Simulation summary

B3LYP+SOC run on MgZn4Se5 [R3m, #160] finished: mean atomic volume = 24.7 Å3/atom
GGA-PBEsol run on PtZnSi4N4 [P42/mcm] finished: mean atomic volume = 29.1 Å3/atom
HSE06 hybrid DFT run on Pb4SeTe3 [P4/mmm, #123], biaxially strained by +3% in the (110) plane finished: mean atomic volume = 35.3 Å3/atom
GGA-PBEsol run on Sr2Zn2In2GaSn3 [C2, #5] finished: mean atomic volume = 25.3 Å3/atom
HSE06 hybrid DFT run on Cr7Ge [Pm-3, #200] finished: mean atomic volume = 11.4 Å3/atom
DFT-LDA run on C54 TiGe2, biaxially strained by -1% in the (100) plane finished: mean atomic volume = 15.0 Å3/atom [experimental value: unstrained TiGe2 (Fddd): volume 15.97 Å³/atom (diffraction)]
MS-B86bl run on TiSiO4 [I-4, #82], biaxially strained by +1.5% in the (001) plane finished: mean atomic volume = 21.0 Å3/atom
rev-vdW-DF2 run on alpha-cristobalite GeO2 finished: mean atomic volume = 14.6 Å3/atom [experimental value: GeO2 (P42/mnm): volume 9.22 Å³/atom (diffraction)]